First-principles data

Crystal & Space group & System & Method & Remark & Result & measured \\
\hline
C4H16Cl4FeN2 & P21/c & at 1.5 GPa & HISS & - & largest spin moment on one atom 3.586 μB & - \\
CuS2C2O6F6 & P-1 & -1% uniaxial strain along [010] & r2SCAN+D3(BJ) & - & largest spin moment on one atom 0.743 μB; energy relative to the unstrained cell 0.359 meV/atom; uniaxial stress, positive in tension -0.353 GPa & - \\
CuMnO$_2$ & P$\bar{1}$ & uniaxial strain ε = -1% along [100] & r2SCAN & - & largest spin moment on one atom 3.692 μB; energy relative to the unstrained cell 0.915 meV/atom; uniaxial stress, positive in tension -2.261 GPa & unstrained CuMnO2 (triclinic, magnetically ordered, P-1): ordered moment = 3.05 μB (powder, for Mn, earlier neutron diffraction) \\
FeVO$_4$ & C2/m & - & r2SCAN & not the ground state & largest spin moment on one atom 3.987 μB & FeVO4 (P-1): ordered moment = 4.51 μB (for Fe, the largest of three sites, along the ellipse's major axis, at 2 K, by neutron diffraction) \\
cubic perovskite TlMnF$_3$ & - & uniaxial strain ε = +1% along [001] & mBJ & - & largest spin moment on one atom 4.603 μB & unstrained TlMnF3 (Pm-3m): ordered moment = 4.9 μB (for Mn, neutron powder diffraction) \\
NiAg2Mn2O6 & R3 & at 6 GPa & HSE06 & - & largest spin moment on one atom 2.964 μB & - \\
RbCoBiCl6 & P312 & spins ferromagnetic & PBEsol & - & largest spin moment on one atom 2.436 μB & - \\
HfTi$_2$Cr$_2$N$_5$ & R$\bar{3}$m & - & HSE06 & not the ground state & largest spin moment on one atom 2.300 μB & - \\
KMnCl$_3$ & Pm$\bar{3}$m & (111)-plane biaxial strain: -1% & HISS & - & largest spin moment on one atom 4.603 μB; energy relative to the unstrained cell 0.990 meV/atom; mean in-plane stress, positive in tension -0.623 GPa & unstrained KMnCl3 (α, Pnma): ordered moment = 4.6 μB (for Mn) \\
H4NiO2I2 & Pmna & at 2.5 GPa & revM06 & - & largest spin moment on one atom 1.657 μB; median energy of the optical transitions 11.17 eV & - \\
Np$_2$S$_5$ & P4$_2$/nmc & - & HISS & doubtful: the k-mesh, or the interpolation on it, may be too coarse & largest spin moment on one atom 2.913 μB & - \\
In$_2$Ga$_2$ZnCuO$_8$ & Pm & uniaxial strain ε = +2% along [010] & r2SCAN & - & largest spin moment on one atom 0.677 μB; energy relative to the unstrained cell 1.353 meV/atom; uniaxial stress, positive in tension 2.089 GPa & - \\